At the PBE0 level, LuCoC2 (space group Amm2) shows a formation energy of -0.19 eV per atom. According to optB86b-vdW, Li2In2GeS6 (space group Cc) has a volume of 22.5 Å³ per atom. In the lab, it shows a volume of 22.29 Å³/atom (296 K, diffraction). According to vdW-DF2, cubic Laves phase yttrium dialuminide has a formation energy of -0.53 eV per atom. Experimentally, it has a formation enthalpy of -151 kJ/mol (298 K). According to rev-vdW-DF2, rhombohedral GaF3 (gallium fluoride) (space group R-3c, #167) has a lattice constant a of 4.938 Å and a lattice constant c of 13.260 Å. Experiment gives GaF3 (R-3c) a = 5.012, c = 12.99 Å (293 K, diffraction). According to rVV10, GaAs (gallium arsenide) (remark: without LO-TO splitting) has a highest zone-center phonon frequency of 247 cm⁻¹. Experimentally, GaAs (F-43m) has a highest zone-centre phonon of 269.1 cm⁻¹ (polycrystal, 295 K, micro-Raman). According to revPBE, tetragonal ZrSiS (zirconium silicon sulfide) (space group P4/nmm, #129) has a longitudinal speed of sound of 6.93 km/s, a transverse speed of sound of 4.17 km/s and a Debye temperature of 526 K. At the r2SCAN level, B1 rubidium chloride (remark: of the electrons alone, at long wavelengths) shows a refractive index of 1.50 and a birefringence of 0.000. In the lab, RbCl (Fm-3m) shows a refractive index of 1.48 (wavelength region 1-8 um, derived from dielectric constant). According to RPBE, rhombohedral B6BrK3O10 (space group R3m, #160) has a lattice constant a of 10.314 Å and a lattice constant c of 9.284 Å. In experiments on B6BrK3O10 (R3m), a = 10.115, c = 8.859 Å (single crystal). At the optB86b-vdW level, hexagonal rhenium diboride (space group P6_3/mmc, #194) shows a volume of 9.1 Å³ per atom. Measurements on ReB2 (P63/mmc) find a volume of 9.08 Å³/atom (diffraction). At the MS2 level, 211 MAX phase vanadium aluminum carbide (remark: the same as without the splitting, since it is a metal in MS2) shows a highest phonon at Γ with LO-TO splitting of 711 cm⁻¹. At the vdW-DF3-opt2 level, cubic EuTiO3 (europium titanate) (space group Pm-3m, #221) shows an elastic constant C33 of 356 GPa, an elastic constant C44 of 96.0 GPa and an elastic constant C66 of 96.0 GPa. When it is measured, the C44 is 116.3 GPa (cubic perovskite, single crystal, 288 K, resonant ultrasound spectroscopy). According to r²SCAN0, c-zirconium(IV) nitride has a formation energy of -1.80 eV per atom. According to r²SCAN+rVV10, B11 TiAg (space group P4/nmm) has a lattice constant a of 2.886 Å and a lattice constant c of 8.111 Å. As measured, it has a = 4.11 Å (tP4). At the optB88-vdW level, cubic KO6Os2 (space group Fd-3m, #227) shows a formation energy of -1.41 eV per atom. At the revTPSS level, D0a NbNi3 shows a volume of 11.9 Å³ per atom. Experimentally, it has a volume of 12.32 Å³/atom (diffraction). At the optB86b-vdW level, Na6Si3OS8 (space group P21/c) shows a volume of 21.7 Å³ per atom. At the revTPSS level, triclinic Cl5Hg7InS6 (space group P-1, #2) shows a volume of 26.6 Å³ per atom. As measured, it has a volume of 25.02 Å³/atom (293 K, diffraction). At the r²SCANh level, cubic perovskite KMnF3 (space group Pm-3m) shows a calculated band gap of 4.55 eV. According to rev-vdW-DF2, B1 potassium iodide has a volume of 43.3 Å³ per atom. As measured, it has a volume of 44.09 Å³/atom (diffraction). At the GLLB-SC level, orthorhombic Se5SnSr2 (space group P2_12_12, #18) (geometry optimized at the r²SCAN+rVV10 level) shows a calculated band gap of 1.97 eV. At the optB88-vdW level, Li2Pt3B (space group P4332) shows a volume of 13.3 Å³ per atom. When Li2Pt3B (P4332) is measured, the volume is 12.84 Å³/atom (diffraction). According to r2SCAN, hexagonal Al3CeNi2 (space group P6/mmm, #191) has a lattice constant a of 5.267 Å and a lattice constant c of 4.023 Å. Measurements on it find a = 5.329, c = 4.052 Å (polycrystal, powder X-ray diffraction). According to RPA, orthorhombic CaZn2 (space group Imma, #74) (geometry optimized with r2SCAN) has a bulk modulus of 47 GPa. According to HSE06+D3, matlockite-type SrClF (space group P4/nmm) has a calculated least direct gap of 7.29 eV.